According to r2SCAN, MgSiAsP (I212121) has a static k value of 10.5.
According to PBEsol, MgLu2GeO6 (R3) ((0001) plane strained biaxially by +1.2%) has a static k value of 14.7.
At the r2SCAN level, CsGaSe2 (C2/c) shows a static k value of 8.2.
At the PBEsol level, BeZnS2 (Pmn21) shows a static k value of 8.3.
At the PBEsol level, NaLiGa2Te4 (I-4) shows a static k value of 10.0.
According to PBEsol, strontium pyrotantalate (Sr2Ta2O7) (C2/m) has a static k value of 9.6.
According to r2SCAN, FrCdCl3 (Pm-3m) has a static k value of 9.8.
At the PBEsol level, LaYTl2S4 (P2/m) ((001) plane strained biaxially by +2.4%) shows a static k value of 25.3.
At the PBEsol level, CaIrO3-type magnesium metagermanate (uniaxial strain ε = +1.5% along [010]) shows a static k value of 22.2. In experiments on unstrained MgGeO3 (Pbca), the static permittivity is 6.8 (polycrystal, microwave dielectric measurement).
At the PBEsol level, Ca2ZnTe3 (P-3m1) (remark: doubtful: two programs disagree under PBEsol) shows a static k value of 29.2.
At the PBEsol level, Na2CaSnSTe3 (Cm) (+1% biaxial strain in the (100) plane) (remark: doubtful) shows a static k value of 8.0.
At the r2SCAN+D3(BJ)-ATM level, brookite TiO2 (Pbca) (-1.6% uniaxial strain along [001]) shows a static k value of 57.9. In the lab, unstrained TiO2 (brookite, Pbca) shows a static permittivity of 78 (298 K, at 1 MHz).
At the r2SCAN+D3(BJ)-ATM level, Ba2ScAuO4 (P4/mmm) (cell parameters taken from Ba2ScAgO4) shows a static k value of 18.9.
According to PBEsol, carbon (C) (Fd-3m) (uniaxial strain ε = -2.4% along [111]) has a static k value of 5.8. In experiments on unstrained C (diamond, Fd-3m), the static permittivity is 5.5.
At the PBEsol level, ZrSi5C6 (R3) (cell parameters taken from TiSi5C6) shows a static k value of 15.2.
According to PBEsol, MgAl2Te4 (I-4) has a static k value of 9.7.
According to PBEsol, AlInN2 (P-4m2) (uniaxial strain ε = +3% along [100]) (remark: doubtful) has a static k value of 11.2.
At the r2SCAN level, Be3Zn3S5Se (P3m1) shows a static k value of 8.2.
At the r2SCAN level, CsKSn2O3 (C2) shows a static k value of 9.3.
At the r2SCAN level, K2LiScI2Br4 (I4/m) ((110) biaxial strain, ε∥ = +1.5%, ε⊥ = 0) shows a static k value of 15.8.
At the PBEsol level, Ag2LiRhH6 (P-3m1) shows a static k value of 11.9.
At the PBEsol level, MgCd2S3 (P-3m1) ((0001) plane strained biaxially by +3%) shows a static k value of 30.2.
According to PBEsol, dicalcium silicate (Ca2SiO4) (Fddd) has a static k value of 9.0.
According to PBEsol, CdZn4S2Se3 (R3m) (remark: doubtful) has a static k value of 10.1.